Computed values

Bi1 Ge1 Sb1 Se4 (space group R3m), neutral V_Se (next to 3 Ge and 3 Sb), pure-element reservoirs, 28-atom supercell by PET-MAD-S 1.6 (machine-learned potential) (remark: doubtful: it includes the strain energy of another functional's geometry) -> defect formation energy 1.7 eV
3R-WS2 (space group R3m), sheet, 4 layers by rev-vdW-DF2 -> cleavage energy Ecl 0.4 J m-2
Al1 O3 Sc1 (space group R32) by DFT-PBEsol -> average volume per atom 10 Å³/atom [experiment: Al1 O3 Sc1 (Pnma): volume = 9.30 Å³/atom (diffraction)]
TiNbGe2Si2 (space group F222), (110) surface, 8.5 Å film by DFT-PBEsol -> E_surf 2.3 J m-2
Ni4 Si3 Sn1 (space group Pmm2) by MACE-MPA-0 (machine-learned potential) (remark: doubtful: it relaxed to a cell whose proportions differ from the given one's by over 8%) -> average volume per atom 13 Å³/atom
B1 CdS, (0 0 1) surface plane, t_film = 8.1 Å by DFT-PBEsol -> average nearest-neighbor distance 2.651 angstrom, distance between the top and bottom atomic planes of the slab 5.464 angstrom, shortest interatomic distance 2.605 angstrom
Cu2 Na2 O6 Te1 (space group C2/m), vanadium dopant on a Te site, sublattice concentration 1/4 by DFT-PBEsol -> total magnetization of the cell 1 μB, largest local spin magnetic moment μ_spin 0.541 μB
pyrite-type IrO₂, Al_Ir, 12.5% Al substitution by DFT-r2SCAN -> D(E) averaged from about 0.4 eV below to about 0.4 eV above EF 0.558 states/eV per atom
Pt (space group Fm3̄m), neutral Ptᵢ, 27-atom supercell by DFT-r2SCAN -> D(E) averaged from about 0.4 eV below to about 0.4 eV above EF 1.304 states/eV per atom
Ba1 F4 Sn1, neutral V_Sn in a sheet, 24-atom supercell by DFT-PBEsol -> distance between the outermost atomic planes 8.043 angstrom, average displacement of first-nearest-neighbor atoms away from the defect site 0.187 angstrom, maximum host-atom displacement 0.501 angstrom
B2 NiAl (space group Pm3̄m), (1 1 0) surface plane, t_film = 8.2 Å by PET-MAD-S 1.6 (machine-learned potential) -> E_surf 1.6 J m-2
B1 MgO, (0 0 1) surface plane, t_film = 8.4 Å by PBE+D2 (remark: doubtful: it includes the strain energy of another functional's geometry) -> E_surf 1.3 J m-2 [experiment: surface energy = 1.2 J/m² ((001) face, extrapolated to 0 K)]
Ga1 In3 P3 Sb1 (space group R3m) by DFT-PBEsol -> calculated energy gap between occupied and unoccupied states 0.020 eV
S4 Sn1 Ti1 (space group P3̄m1) by r²SCAN+D3(BJ) -> a-axis length 3.544 angstrom, c-axis length 11.63 angstrom
Ba2 Mo1 O8 Ru1 Sr2 (space group Amm2) by DFT (LDA) -> E_f -2.8 eV/atom
O2 Si1 (space group Pna2₁) by Tersoff (force field) -> average volume per atom 16 Å³/atom [experiment: O2 Si1 (P3121): volume = 12.62 Å³/atom (diffraction)]
Al5 As2 P3 (space group Cm), neutral V_As (site 2 of 2), 30-atom supercell by DFT-r2SCAN (remark: doubtful) -> total magnetization of the cell 0.333 μB, largest local spin magnetic moment μ_spin 0.035 μB
Pt1 Se4 Sn1 (space group P2/m) by r²SCAN+SOC (remark: doubtful: the gap is so narrow that the bands may be crossed or inverted) -> calculated minimum vertical band gap 0.322 eV
SnSb2Te4, Ga substituting for Sn in a sheet, 1 in 4 by DFT (LDA) (remark: doubtful) -> substitutional energy 0.6 eV
cubic SrSi₂ by DFT (LDA) (remark: doubtful: it includes the strain energy of another functional's geometry) -> E_f -0.4 eV/atom [experiment: SrSi2 (I41/amd): formation enthalpy = -120.9 kJ/mol (298 K, Knudsen effusion mass spectrometry and weight loss)]
Nb1 O8 Sc1 Ta1 Y1 (space group C2) by SevenNet-0 (machine-learned potential) -> G_VRH 56.17 GPa, polycrystalline Young's modulus (Hill) 149.4 GPa, highest Gamma-point phonon wavenumber of the calculated cell 777.0 cm-1, mixing enthalpy with respect to C2 Y₂TaNbO₈ and C2 Sc₂TaNbO₈ 11.62 meV/atom, Voigt-Reuss-Hill Poisson ratio ν_VRH 0.330, polycrystalline P-wave velocity 5.989 km s⁻¹
Mg6 S1 Se1 Te4 (space group C2/m), neutral V_Mg (site 1 of 2), pure-element reservoirs, 36-atom supercell by DFT-PBEsol -> defect formation energy 2.7 eV
Pb3 S1 Se1 Te1 (space group P3m1), Bi_Te, sublattice concentration 1/4 by SCAN (remark: doubtful: it includes the strain energy of another functional's geometry) -> substitutional energy 1.6 eV
Bi2Sb2Se2STe3, sheet by DFT-r2SCAN (remark: doubtful) -> electron affinity (EA) 4.6 eV